First-principles data

LDA run on Sb2S3 (space group R-3c), at 0.5 GPa finished: hole mass (harmonic mean over directions) = 0.820 m_e
GGA-PBEsol run on Ni2Cu2InSb (space group P-6m2) finished: lowest optical phonon at the zone centre (negative if imaginary) = 22.11 cm⁻¹
PBEsol+D3(BJ) run on SrPbH6 (space group R-3, #148) finished: density of states within about 0.2 eV of the Fermi level = 0.079 states/eV per atom
SG4 run on La2AgAuIn4 (space group Amm2, #38) finished: theoretical band gap = 0.00 eV
PET-MAD-S 1.6 (machine-learned potential) run on CaRh3Ga2 (space group P6/mmm) (remark: without LO-TO splitting) finished: top optical phonon = 286 cm⁻¹
PET-MAD-S 1.6+D3(BJ) (machine-learned potential) run on Na2PdBr6 (space group R-3, #148) finished: energy of formation = -1.17 eV per atom
GLLB-SC run on MgCd5Te6 (space group C222, #21) finished: hole mass (harmonic mean over directions) = 0.253 m_e
r²SCAN run on Ti4PtGa (space group I422, #97) finished: density of states within about 0.2 eV of the Fermi level = 1.234 states/eV per atom
PBEsol+U run on K2NiPbO4 (space group P2/m, #10), ferromagnetically ordered finished: largest spin moment on one atom = 1.695 μB
EAM (force field) run on MoFe4Au (space group F-43m, #216), (001) in-plane biaxial strain of +2%, no out-of-plane cell relaxation finished: energy relative to the unstrained cell = 14.29 meV/atom, mean in-plane stress, positive in tension = 8.381 GPa
PET-OMat-S (machine-learned potential) run on NbCo3B2 (space group P6/mmm) finished: shear modulus (Hill average) = 147.3 GPa, Young's modulus (Hill average) = 371.8 GPa, elastic constant C11 = 426.4 GPa, elastic constant C12 = 129.1 GPa, elastic constant C13 = 206.2 GPa, elastic constant C33 = 409.1 GPa
GGA-PBEsol run on Ba3ScFe2O9 (space group P-3m1, #164) finished: volume = 12.4 Å³ per atom
r2SCAN+D3(BJ) run on Nb2GeSe2 (space group R-3m), -1.2% uniaxial strain along [1-100] finished: volume = 20.5 Å³ per atom
sX-LDA run on BaSc2Te4O12 (space group P-1, #2), -1.2% uniaxial deformation along [100] finished: onset of strong absorption (10 per μm) = 4.785 eV, reflectance at 589 nm = 10.73 %, refractive index at 589 nm = 1.974, extinction coefficient at 589 nm = 0.000, refractive index at 193 nm = 2.357, extinction coefficient at 193 nm = 0.875
LDA+U run on MnHfF6 (space group Fm-3m, #225), collinear uudd ordering finished: largest spin moment on one atom = 4.678 μB, energy relative to the parallel start = -0.521 meV per Mn atom
GGA-PBEsol run on zircon-type ScVO4 (space group I41/amd), -2.4% uniaxial strain along [001] finished: theoretical band gap = 2.65 eV [expt.: unstrained ScVO4 (I41/amd): optical gap = 3.49 eV (77 K, lowest band of the luminescence excitation spectrum)]
GGA-PBEsol run on Nb2Co2GaBi (space group I-42d, #122) (remark: doubtful) finished: static permittivity = 36.2
PET-OMat-S (machine-learned potential) run on ErPt3 (space group Pm-3m, #221) finished: longitudinal speed of sound in a polycrystal = 3.840 km/s, transverse speed of sound in a polycrystal = 1.982 km/s, elastic Debye temperature = 256.0 K
rVV10 run on C9H11NO3 (space group P1, #1), under 1 GPa finished: theoretical smallest direct gap = 3.312 eV
r²SCAN run on In4Ga2P5As (space group P3m1, #156), +1.5% uniaxial deformation along [1-100] finished: volume = 24.5 Å³ per atom
HSE run on monoclinic BaBiO3 (space group C2/m, #12), +1.5% uniaxial deformation along [001] finished: volume = 16.5 Å³ per atom [expt.: unstrained BaBiO3 (C2/m): volume = 16.42 Å³/atom (diffraction)]
PET-OMat-S (machine-learned potential) run on Ti2Mn2VNiAl2 (space group P-4m2, #115) (remark: doubtful: it relaxed to a cell whose proportions differ from the given one's by over 8%) finished: shear modulus (Hill average) = 62.34 GPa, Young's modulus (Hill average) = 159.3 GPa, elastic constant C11 = 202.1 GPa, elastic constant C12 = 69.42 GPa, elastic constant C13 = 101.8 GPa, elastic constant C33 = 134.8 GPa
r2SCAN+D4 run on C12H12S4 (space group P2_1/c, #14), under 4 GPa finished: hole mass (harmonic mean over directions) = 0.624 m_e
OFR2 run on SbOBr (space group P4/nmm, #129), (001) in-plane biaxial strain of +4.5%, no out-of-plane cell relaxation finished: theoretical smallest direct gap = 1.774 eV
rev-vdW-DF2 run on TiPt2S5Se (space group P3m1, #156), (0001) plane strained biaxially by -1% finished: density of states within about 0.2 eV of the Fermi level = 0.139 states/eV per atom, energy relative to the unstrained cell = 1.977 meV/atom, mean in-plane stress, positive in tension = -1.730 GPa
HSE run on NaGaCr2O8 (space group C2/m), +1.2% biaxial strain in the (100) plane finished: theoretical smallest direct gap = 3.753 eV, energy relative to the unstrained cell = 1.143 meV/atom, mean in-plane stress, positive in tension = 1.312 GPa
SevenNet-0 (machine-learned potential) run on Pb2NaCuS2F2 (space group P-4m2) finished: lowest optical phonon at the zone centre (negative if imaginary) = -127.9 cm⁻¹
r²SCAN run on BaPtGe (space group P2_13, #198), (001) plane strained biaxially by -1% finished: density of states within about 0.4 eV of the Fermi level = 0.274 states/eV per atom, energy relative to the unstrained cell = 1.618 meV/atom, mean in-plane stress, positive in tension = -0.910 GPa
LDA run on PbTiO3 (space group Amm2, #38) finished: mean electron mass = 0.84 electron masses
r²SCAN run on LaAg6Si2 (space group P4/mmm, #123) finished: energy of formation = -0.23 eV per atom
r²SCAN run on NiCu6 (space group C2/m) finished: density of states within about 0.2 eV of the Fermi level = 0.414 states/eV per atom
HSEsol+SOC run on Y4CoIrPd (space group P2/m, #10) finished: density of states within about 0.4 eV of the Fermi level = 0.418 states/eV per atom